Computed values

| Formula | Symmetry | expt. | Method | Theoretical band gap [eV] |
|---|---|---|---|---|
| monoclinic Ca8Ti15SnO40 | Cm | - | r2SCANh | 4.31 |
| Cu2CdSnTe2Se2 | Fmm2 | - | DFT-HSE06 | 0.49 |
| LiSbO2 | C2/c | - | DD-r2SCANH with spin-orbit coupling | 3.85 |
| NiGa14AlO24 | P1 | - | HSEsol | 2.62 |
| triclinic Ga27As25N2 | P1 | - | DFT-HSE06 | 0.80 |
| orthorhombic Al4SiC4 | Pnma | Al4SiC4 (hexagonal wurtzite-type Al4SiC4, P63mc): band gap 2.5 eV (phase modulated spectroscopic ellipsometry) | DFT-HSE06 | 2.04 |
| kesterite-type Ag2ZnGeS4 | - | Ag2ZnGeS4 (phase not stated): band gap 2.5 eV (powder) | DD-RSH-CAM with spin-orbit coupling | 2.66 |
| rhombohedral MgZrN2 | R-3m | - | DFT-r2SCAN | 1.45 |
| Sc15In16HfS48 | P1 | - | HSE06+D3 | 0.00 |
| tetragonal NaCuIn2S4 | I-4 | - | DFT-HSE06 | 1.84 |
| K2PtCl6-type rubidium hexachlorozirconate | - | - | DFT-HSE06 | 4.84 |
| hexagonal SrCa2In6O12 | P-6 | - | DFT-HSE06 | 3.49 |
| CuTaO3 | C2/m | CuTaO3 (R-3c): band gap 2.23 eV (powder, diffuse reflectance) | an optimally tuned hybrid with spin-orbit coupling | 3.61 |
| LiMoO2 | P-1 | - | DFT-r2SCAN | 1.19 |
| ZrGe2O6 | Pbcn | - | DFT (LDA) | 3.18 |
| monoclinic Ag3CuIr4(SO4)8 | C2/m | - | DFT-HSE06 | 3.05 |